Calculated properties

r2SCAN+U gives double perovskite CaFeTi$_{2}$O$_{6}$ an energy of formation of -3.01 eV/atom. HSE gives ordered Ga$_{1.5}$Al$_{1.5}$O$_{4}$ [Cm] a calculated band gap of 4.64 eV. r²SCAN predicts that GaHf3Zr3TaO16 [P1] has a shear modulus of 101 GPa and a Young's modulus of 260 GPa. r²SCAN gives LaPd$_{2}$O$_{3}$ [Pmmn] a volume of 14.8 Å³/atom. r2SCAN+DMFT at 600 K predicts that LiNi$_{8}$O$_{9}$ [R$\bar{3}$] (double counting: following, bands: r2scan, kelvin: 600) has a resistivity's change with a tenth of the assumed scattering rate of 7 %, a paramagnet's power factor at 600 K by DMFT of 10.6 μW/(cm K²) and a paramagnet's electronic thermal conductivity at 600 K by DMFT of 1.9 W/(m K). r²SCAN predicts that NiSi$_{4}$P$_{3}$ [R3m] (spin-orbit: if heavy) has a logarithmic mean energy of the phonons that couple of 23.2 meV and a product of λ and the phonons' mean square energy in r2SCAN, with any correction for spin-orbit coupling of 184 meV². r²SCAN predicts that the (11-21) facet of NdCu2BS4 [#152] has a surface energy of 0.65 J/m2. r²SCAN predicts that La$_{3}$SiO [Pnma] (remark: the magnetic order is undecided) has a net moment of 0.18 μB/atom. When V2O5 (Pmmn) is measured, the highest zone-centre phonon is 992 cm⁻¹ (Raman spectroscopy). r2SCAN+U gives gamma′-V$_{2}$O$_{5}$ [Pnma] (remark: without LO-TO splitting) a top optical phonon of 1084 cm-1. r²SCAN gives Na$_{2}$ZnSiSe$_{4}$ [I$\bar{4}$2m] a net moment of 0.00 μB/atom. HSE gives MgGaSbSe [Pmm2] a calculated band gap of 1.13 eV. r²SCAN predicts that AlW$_{6}$O$_{15}$F$_{6}$ [R$\bar{3}$] has a volume of 13.8 Å³/atom. r2SCAN+D4 gives WTe$_{2}$O$_{7}$ [Pmn2$_{1}$] an energy of formation of -1.53 eV/atom. r²SCAN predicts that Rb$_{2}$Zn$_{2}$As$_{2}$Br [I4/mmm] has a density of 4.66 g/cm³, an energy above competing phases of 22 meV/atom, a cohesive energy of 2.51 eV/atom and a states at Fermi level of 0.17 per eV per atom. phonons at Γ and the response to a field (r2SCAN+rVV10) gives BaAgP [P6$_{3}$/mmc] (temperature: 600, bands: hse06, carriers: holes, doping: 19) a static permittivity, as AMSET was given it of 21.0 and a polar phonon's effective energy of 26 meV. r2SCAN+rVV10 gives the (001) surface of Sc2GeSi [Amm2] a surface energy of 1.34 J/m2. r²SCAN predicts that YBiTeO6 [P212121] has a density of 6.80 g/cm³, an energy above competing phases of -5 meV/atom and a cohesive energy of 4.89 eV/atom. HSE06 with spin-orbit coupling where it matters, averaged at 300 K, over all directions gives Tl$_{2}$BaTe$_{2}$ [R$\bar{3}$m] a mean hole mass in HSE06 of 0.31 mₑ. r²SCAN predicts that the (111) surface of Ta5W4B2 [Pmmn] has a surface energy of 3.21 J/m2. r²SCAN predicts that CdZnSb2 [P21/c] has a volume of 26.9 Å³/atom. r²SCAN gives IrAl4 [C2/m] a shear modulus of 59 GPa and a Young's modulus of 153 GPa. r²SCAN gives the (103) surface of HgBe$_{3}$Te$_{4}$ [I$\bar{4}$2m] a surface energy of 0.46 J/m2. r²SCAN gives LiSc$_{3}$O [Pm$\bar{3}$m] a density of 2.98 g/cm³, an energy above competing phases of 148 meV/atom, a cohesive energy of 4.45 eV/atom and a states at Fermi level of 0.95 per eV per atom. r²SCAN predicts that Sr3La2Al2O7(O2)2 [I4/mmm] has a volume of 12.9 Å³/atom.